Calculated properties

* Nb₃W [No. 123], +1.6% biaxial strain in the (100) plane, other dimensions held: DFT-r2SCAN calculated energy band gap 0.00 eV
* AuCu3-type Bi₃La: WC calculated energy band gap 0.00 eV
* Mg₂Pt [No. 225], on the lattice of PtIn2: DFT-PBE calculated energy band gap 0.00 eV
* Al₄W [No. 8], +1% uniaxial strain along [001]: DFT-r2SCAN calculated energy band gap 0.00 eV
* Ga2AlP3 [P3m1], on the lattice of Ga2AlAs3: GW (G0W0 from PBE) calculated energy band gap 1.50 eV
* SnSi₅C₆ [No. 156], +1.2% biaxial strain in the (0001) plane: HSE06@PBE calculated energy band gap 1.90 eV
* orthorhombic barium titanate, -1.5% biaxial strain in the (010) plane: GW (G0W0 from PBE) calculated energy band gap 3.59 eV [lab value: unstrained BaTiO3 (tetragonal, P4mm): band gap 3.2 eV (approximate)]
* AlGaInAs₃ [No. 156]: HSE03 calculated energy band gap 0.83 eV
* AlGa₂As₃ [No. 186]: DFT-r2SCAN calculated energy band gap 1.22 eV
* ordered Sn₀.₂₅Ge₀.₇₅O₂ [No. 3], +2% uniaxial strain along [001]: PBEsol+D3(BJ) calculated energy band gap 1.42 eV
* AlNb₃C₂N₂ [No. 8]: DFT-PBEsol calculated energy band gap 0.00 eV
* Sn2ZrS5Se [P3m1], on the lattice of Sn2PtS5Se: GLLB-SC calculated energy band gap 1.33 eV
* CoPtFeMn [No. 99], +2.4% biaxial strain in the (100) plane: DFT-PBEsol (remark: doubtful) calculated energy band gap 0.00 eV
* Ga₂In₂Se₃Te [No. 156], +3.6% shear strain between [11-20] and [0001]: r2SCAN+D4 calculated energy band gap 0.22 eV
* manganese sulfide [No. 194], +1.12% shear strain between [1-100] and [0001]: DFT-PBEsol calculated energy band gap 0.00 eV
* cubic perovskite cesium calcium fluoride, +2% biaxial strain in the (001) plane: PBE0@PBE calculated energy band gap 10.01 eV
* Bi₂Ag₃AsS₆ [No. 164]: DFT-PBE calculated energy band gap 0.00 eV
* cubic perovskite strontium titanate, +0.8% biaxial strain in the (110) plane: GW (G0W0 from PBE) calculated energy band gap 3.23 eV [lab value: unstrained SrTiO3 (Pm-3m): band gap 3.2 eV (powder, photoelectrochemical photocurrent spectrum)]
* Hf2TiS3Se3, sheet: DFT-HSE06 calculated energy band gap 1.16 eV
* TiAl₂CaO₆ [No. 155]: DFT-PBE calculated energy band gap 2.17 eV
* Mo₂WNbSe₈ [No. 156]: PBE+D3(BJ) calculated energy band gap 0.00 eV
* ordered HfSe₁.₅S₀.₅, 2D sheet, -0.8% uniaxial strain along a shortest lattice vector: DFT-PBEsol calculated energy band gap 0.38 eV
* matlockite-type bismuth oxybromide, +1.5% uniaxial strain along [100]: DFT (LDA) calculated energy band gap 1.94 eV [lab value: unstrained BiOBr (P4/nmm): band gap 2.92 eV (experimental value quoted from Springer Materials)]
* LiGeNO [No. 29], on the lattice of LiSiNO: HSE06@PBE calculated energy band gap 5.42 eV
* ordered MgS₀.₈Te₀.₂ [No. 160]: DFT-HSE06 calculated energy band gap 2.04 eV
* ZnCdMgS₃ [No. 156]: MS2 calculated energy band gap 2.05 eV
* ordered Ga₀.₅Al₀.₅As [No. 156], -0.75% biaxial strain in the (0001) plane: HSE06@PBE calculated energy band gap 1.63 eV
* ScBr₂ [No. 225]: DFT-r2SCAN calculated energy band gap 0.00 eV
* InScYN₃ [No. 107], -2% biaxial strain in the (100) plane: HSE03 calculated energy band gap 1.39 eV
* Ta3W3N4 [P4mm], +1% uniaxial strain along [110]: DFT (LDA) calculated energy band gap 0.00 eV
* ScAgF₄ [No. 166]: DFT-HSE06 calculated energy band gap 4.49 eV
* ordered W₀.₅Mo₀.₅Se₂ [No. 187], +2% biaxial strain in the (0001) plane: HSE06@PBE (remark: doubtful: the k-points may have missed a band edge, or a crossing of bands) calculated energy band gap 1.27 eV [lab value: W0.5Mo0.5Se2 (monolayer, P63/mmc): optical gap 1.65 eV (monolayer, 12 K, photoluminescence)]